{"compound": "MgFe4As10", "space_group": "R3m, rhombohedral", "method": "DFT (PBE)", "volume [Å³ per atom]": 20.4}
{"compound": "ordered Ga0.75Al0.25Sb", "space_group": "R3m, rhombohedral", "system": "[0001] axis strained uniaxially by -1%", "method": "PET-OMat-S (machine-learned potential)", "volume [Å³ per atom]": 29.9}
{"compound": "Pt4Zn3Ga3", "space_group": "P2/m, monoclinic", "system": "+2.4% (001) biaxial strain", "method": "DFT (PBE)", "volume [Å³ per atom]": 17.0}
{"compound": "Mo2ReS6", "space_group": "Cm, monoclinic", "method": "PBE+D3(BJ)", "volume [Å³ per atom]": 17.0}
{"compound": "MoWO5", "space_group": "I4mm", "system": "at 3 GPa", "method": "revPBE", "volume [Å³ per atom]": 17.6}
{"compound": "orthorhombic ruthenium diboride", "method": "r²SCAN+rVV10", "volume [Å³ per atom]": 8.9, "measured": "volume 8.97 Å³/atom (diffraction)"}
{"compound": "Fe2CoPd", "space_group": "Pmmm, orthorhombic", "method": "DFT (PBEsol)", "volume [Å³ per atom]": 12.1}
{"compound": "Ni2PtPd", "space_group": "P4/mmm, tetragonal", "method": "EAM (force field)", "volume [Å³ per atom]": 12.8}
{"compound": "rock-salt AgCl", "space_group": "Fm-3m", "system": "+1.5% biaxial strain in the (110) plane", "method": "PBE+D3(BJ)", "volume [Å³ per atom]": 21.3, "measured": "unstrained AgCl (Fm-3m): volume 21.33 Å³/atom (diffraction)"}
{"compound": "CoPd3Ni2Si3", "space_group": "I-4m2, tetragonal", "system": "at 3 GPa", "method": "PET-OMat-S (machine-learned potential)", "volume [Å³ per atom]": 14.3}
{"compound": "Sn", "space_group": "Ia-3", "method": "MACE-MPA-0 (machine-learned potential)", "volume [Å³ per atom]": 32.7, "measured": "Sn (I41/amd): volume 27.06 Å³/atom (298 K, diffraction)"}
{"compound": "GdFePt", "space_group": "Imma, orthorhombic", "method": "DFT (PBE)", "volume [Å³ per atom]": 17.9}
{"compound": "cadmium chloride", "space_group": "R-3m, rhombohedral", "method": "MACE-MPA-0+D3(BJ) (machine-learned potential)", "volume [Å³ per atom]": 24.7, "measured": "volume 24.94 Å³/atom (diffraction)"}
{"compound": "HgGaO2", "space_group": "P4mm, tetragonal", "method": "optB86b-vdW+U", "volume [Å³ per atom]": 14.8}
{"compound": "inverse perovskite La3InN", "system": "-1.2% (001) biaxial strain", "method": "PET-MAD-S 1.6 (machine-learned potential)", "volume [Å³ per atom]": 26.2, "measured": "unstrained La3InN (Pm-3m): volume 26.96 Å³/atom (diffraction)"}
{"compound": "PdWSe4", "space_group": "P2/m, monoclinic", "method": "rev-vdW-DF2", "volume [Å³ per atom]": 21.2}
{"compound": "MnVS2Se2", "space_group": "P-6m2, hexagonal", "method": "PBE+D3(BJ)", "remark": "not the ground state", "volume [Å³ per atom]": 17.3}
{"compound": "Al3PAs2", "space_group": "P3m1, trigonal", "system": "at 1 GPa", "method": "DFT (PBEsol)", "volume [Å³ per atom]": 21.8}
{"compound": "Ga2AlN3", "space_group": "Immm, orthorhombic", "method": "r2SCAN meta-GGA", "volume [Å³ per atom]": 9.0}
{"compound": "ZrPtP2Cl2", "space_group": "Pm, monoclinic", "system": "[100] axis strained uniaxially by +1%", "method": "PBE+D3(BJ)", "volume [Å³ per atom]": 20.8}
{"compound": "ordered Sc0.5Ga0.5N", "space_group": "P3m1, trigonal", "system": "-2% (11-20) biaxial strain", "method": "DFT (PBE)", "volume [Å³ per atom]": 13.0}
{"compound": "Nb2Zr2N3", "space_group": "I4/mmm", "system": "+3.6% uniaxial strain along [110]", "method": "DFT (PBE)", "volume [Å³ per atom]": 13.1}
{"compound": "copper(I) sulfide", "space_group": "P4_32_12, tetragonal", "system": "[110] axis strained uniaxially by +1%", "method": "DFT (PBEsol)", "volume [Å³ per atom]": 14.1, "measured": "unstrained Cu2S (P43212): volume 15.02 Å³/atom (diffraction)"}
{"compound": "niobium phosphide", "space_group": "P6_3/mmc, hexagonal", "method": "DFT (PBE)", "volume [Å³ per atom]": 16.3}
{"compound": "CuSn4", "space_group": "Ccce, orthorhombic", "system": "+1.5% (010) biaxial strain", "method": "MACE-MPA-0 (machine-learned potential)", "volume [Å³ per atom]": 25.0}
{"compound": "Ti2MnFe", "space_group": "P4/mmm, tetragonal", "method": "DFT (PBEsol)", "volume [Å³ per atom]": 12.6}
{"compound": "GeSi2O6", "space_group": "C2, monoclinic", "system": "+3.6% (010) biaxial strain", "method": "DFT (PBE)", "volume [Å³ per atom]": 14.5}
{"compound": "CaBi2Pb", "space_group": "P4/mmm, tetragonal", "system": "[100] axis strained uniaxially by +0.5%", "method": "r2SCAN meta-GGA", "volume [Å³ per atom]": 30.7}
{"compound": "Hf2Ti2CrN5", "space_group": "Imm2", "method": "MACE-MPA-0 (machine-learned potential)", "volume [Å³ per atom]": 10.3}
{"compound": "Ge3HfO8", "space_group": "Immm, orthorhombic", "system": "[010] axis strained uniaxially by +0.75%", "method": "PET-MAD-S 1.6 (machine-learned potential)", "volume [Å³ per atom]": 10.2}
{"compound": "ordered CdS0.5Se0.5", "space_group": "Cm, monoclinic", "system": "Cm configuration, 44% heteroatomic pairs", "method": "revPBE+D3(BJ)", "volume [Å³ per atom]": 26.8}
{"compound": "NbWC", "space_group": "P4/nmm", "method": "MACE-MPA-0 (machine-learned potential)", "volume [Å³ per atom]": 13.3}